DFT results

## In2TeS [R-3m]
DFT-PBEsol results
DOS near E$_F$ (about ±0.2 eV): 0.499 states/eV per atom
avg. Fermi velocity v$_F$: 7.191 10⁵ m/s

## RuCo$_2$TiSi$_4$ [R$\bar{3}$m, rhombohedral], in the RuCo$_2$NiSi$_4$ lattice
BLYP results
DOS near E$_F$ (about ±0.2 eV): 0.651 states/eV per atom

## cubic TiS$_2$, pressurized to 4 GPa
DFT-PBE results
remark: without LO-TO splitting
highest phonon wavenumber at q = 0 (without LO–TO splitting): 390 cm⁻¹

## BaSrZr$_2$O$_6$ [Cmcm, orthorhombic], -0.8% (001) biaxial strain
DFT-PBE results
conduction-band effective mass: 0.60 mₑ

## LiNaO [P4/nmm, tetragonal], -2.4% (001) biaxial strain
PBE+D3(BJ) results
atomic volume: 10 Å3/atom

## NbWS$_4$ [P$\bar{3}$m1, trigonal], -2.25% (0001) biaxial strain
PBE+D3(BJ) results
atomic volume: 17 Å3/atom

## wurtzite GaAs
DFT-PBE results
remark: without LO-TO splitting
highest phonon wavenumber at q = 0 (without LO–TO splitting): 253 cm⁻¹
observed: GaAs (P63mc): highest zone-centre phonon 267 cm⁻¹ (nanostructure, Raman scattering at room temperature)

## trigonal Te [P3121]
DFT (LDA) results
atomic volume: 31 Å3/atom
observed: volume 33.99 Å³/atom (diffraction)